Sn$_{2}$TeI$_{2}$ (No. 166)
functional: DFT-r2SCAN
optical dielectric constant calculated with r2SCAN: 11.49

Zn3SeS2 (Pmn21)
functional: DD-r2SCANH with spin-orbit coupling
calculated band gap: 3.10 eV

Sn$_{3}$PbNiBa (No. 63)
functional: DFT-r2SCAN
formation energy: -0.35 eV atom⁻¹

α-CrO$_{2}$H (No. 160)
functional: r2SCAN+rVV10, at 0 K, by one route
spontaneous polarization: 30.2 μC/cm²

KSi$_{2}$N$_{3}$ (No. 9)
functional: DFT-HSE06
mean atomic volume: 11.2 Å^3/atom

Bi$_{3}$YO$_{6}$ (No. 206)
functional: HSE06, of the electrons alone, at long wavelengths
birefringence Δn: 0.000
refractive index: 2.326

GaRhLi$_{2}$ (No. 216)
functional: DFT-r2SCAN
mean atomic volume: 13.1 Å^3/atom
expt.: volume 13.72 Å³/atom (diffraction)

PbLi$_{2}$F$_{4}$ (No. 97)
functional: DFT-r2SCAN
calculated density: 5.46 g/cc
formation energy with respect to competing phases: 113 meV per atom
cohesive energy of the solid: 4.15 eV atom⁻¹

CuLaGeTe$_{2}$Se (No. 63)
functional: r2SCAN+rVV10
mean atomic volume: 25.2 Å^3/atom

TiAs$_{2}$O$_{7}$ (No. 5), start: HSE06
functional: G0W0@HSE06
min. E$_{g}$^dir (G0W0, HSE06 start): 6.04 eV
excess of the smallest direct quasiparticle bandgap over the fundamental one in one-shot GW from HSE06: 0.21 eV

YAlC (Cmcm)
functional: DFT-r2SCAN
calculated density: 3.95 g/cc
formation energy with respect to competing phases: 187 meV per atom
cohesive energy of the solid: 5.44 eV atom⁻¹
density of states at the Fermi level: 0.19 per eV per atom

WO$_{3}$ (No. 63)
functional: DFT-HSE06
calculated min. direct gap: 2.88 eV
expt.: WO3 (P21/c): smallest direct gap 3.5 eV (direct optical gap, photoelectrochemical)

Ga$_{3}$Ni$_{3}$Sc$_{3}$H$_{2}$ (No. 189)
functional: DFT-r2SCAN
calculated density: 6.10 g/cc
formation energy with respect to competing phases: 0 meV per atom
cohesive energy of the solid: 4.23 eV atom⁻¹
density of states at the Fermi level: 0.57 per eV per atom

cubic antiperovskite BiSr$_{3}$N
functional: r2SCAN+rVV10
calculated density: 5.74 g/cc
formation energy with respect to competing phases: -176 meV per atom
cohesive energy of the solid: 3.75 eV atom⁻¹

AuK$_{2}$P (No. 63)
functional: DFT-HSE06
calculated band gap: 1.49 eV

LiNbO3-type TiZnO$_{3}$
functional: r2SCANh
calculated min. direct gap: 4.30 eV
calculated density: 5.26 g/cc
expt.: TiZnO3 (R-3): band gap 3.1 eV, density 5.16 g/cm³

Sn$_{3}$NiNa$_{2}$K (No. 63)
functional: r2SCAN+rVV10
largest intraband plasma frequency: 3.93 eV
maximum-to-median ratio of the three principal plasma frequencies: 5.9

NaLi2AsS4 (Pna21)
functional: DFT-r2SCAN
calculated density: 2.16 g/cc
formation energy with respect to competing phases: 30 meV per atom
cohesive energy of the solid: 3.29 eV atom⁻¹

Cs3TlBr4 (Pmmm)
functional: r2SCAN+rVV10
magnetization M: 0.00 μ_B/atom

Sb2O2(CO3) (Pc)
functional: DFT-r2SCAN
orientation-averaged dn/dp: 19.73 10⁻³ per GPa
maximum stress-optic coefficient: 15.45 per TPa
maximum acousto-optic figure of merit M$_{2}$ for longitudinal waves: 24.05 10⁻¹⁵ s³/kg
maximum Brillouin figure of merit n⁷p²/(ρv): 605.2 10⁻⁹ m² s/kg

Bi2Sn2S5 (P-3m1)
functional: r2SCAN+rVV10
magnetization M: 0.00 μ_B/atom

SnCs$_{2}$Br$_{6}$ (No. 164)
functional: r2SCAN+rVV10
calculated density: 4.58 g/cc
formation energy with respect to competing phases: 32 meV per atom
cohesive energy of the solid: 2.97 eV atom⁻¹

Bi$_{2}$S$_{2}$AtI (No. 25)
functional: r2SCAN+rVV10
calculated density: 6.30 g/cc
formation energy with respect to competing phases: 42 meV per atom

GaTlO$_{3}$ (No. 194)
functional: DFT-r2SCAN
calculated density: 8.72 g/cc
formation energy with respect to competing phases: 30 meV per atom
cohesive energy of the solid: 4.09 eV atom⁻¹

Tc$_{2}$MoTa (No. 225)
functional: DFT-r2SCAN
magnetization M: 0.00 μ_B/atom

Sn$_{2}$In$_{4}$CdCa (No. 123)
functional: r2SCAN, for the best-conducting or the mean polarisation
lowest plasmon energy ħω_p (highest-conductivity or averaged polarization): 11.35 eV

CsScS$_{2}$O$_{8}$ (No. 164)
functional: DFT-HSE06
calculated band gap: 6.23 eV

Al$_{5}$GaPd$_{3}$ (No. 156)
functional: r2SCAN, for the best-conducting or the mean polarisation
remark: above a zero of ε1 at 2.84 eV that is too damped to count
lowest plasmon energy ħω_p (highest-conductivity or averaged polarization): 16.61 eV

ScHgRbSe$_{3}$ (No. 63)
functional: DFT-HSE06
calculated band gap: 2.18 eV

CaNaAs (No. 62)
functional: DFT-r2SCAN
magnetization M: 0.00 μ_B/atom

TaI2Cl2 (Immm)
functional: r2SCAN+D4
calculated density: 5.40 g/cc
formation energy with respect to competing phases: -19 meV per atom

NiCaAsH$_{2}$ (No. 194)
functional: DFT-r2SCAN
magnetization M: 0.00 μ_B/atom